Calculated properties

Q: What does PBE+D3 give for Tm2ZnS4 in Pnma?
A: The V/N is 23 A^3/atom.
Measurements on Tm2ZnS4 (Pnma) find a volume of 23.21 Å³/atom (diffraction).

Q: What does LAK give for tetragonal calcium tungsten oxide in #88?
A: The V/N is 13 A^3/atom.
In the lab, CaWO4 (I41/a) shows a volume of 13.02 Å³/atom (298 K, diffraction).

Q: What does optB88-vdW give for cubic spinel cadmium indate?
A: The V/N is 14 A^3/atom.
Experiment gives it a volume of 13.75 Å³/atom (diffraction).

Q: What does r2SCANh give for CdIn2S4 in Fd-3m?
A: The V/N is 23 A^3/atom.
Experiment gives it a volume of 22.48 Å³/atom (diffraction).

Task: estimate the BLYP result for rutile manganese difluoride in #136.
Answer: V/N 14 A^3/atom
In experiments on it, the volume is 13.11 Å³/atom (diffraction).

Q: What does LAK give for FeAl in Pm-3m?
A: The V/N is 13 A^3/atom.
In experiments on it, the volume is 12.32 Å³/atom (diffraction).

Task: estimate the vdW-DF2 result for triclinic CuSO4·5H2O in #2.
Answer: V/N 9 A^3/atom
Experimentally, it has a volume of 8.55 Å³/atom (295 K, diffraction).

Q: What does r2SCAN+D3 give for pyrite-type silicon diarsenide?
A: The V/N is 18 A^3/atom.
When SiAs2 (Pa-3) is measured, the volume is 18.21 Å³/atom (diffraction).

Task: estimate the r2SCAN+rVV10 result for orthorhombic Ba2BiInSe5 in #36.
Answer: V/N 30 A^3/atom
Experimentally, Ba2BiInSe5 (Cmc21) has a volume of 30.29 Å³/atom (293 K, diffraction).

Task: estimate the LAK result for half-Heusler BiGdPd.
Answer: V/N 27 A^3/atom

Q: What does r2SCANh give for olivine-type cadmium orthogermanate?
A: The V/N is 14 A^3/atom.
Experimentally, Cd2GeO4 (Pnma) has a volume of 13.54 Å³/atom (diffraction).

Task: estimate the PBE+D3 result for hexagonal B21W5 in #176.
Answer: V/N 8 A^3/atom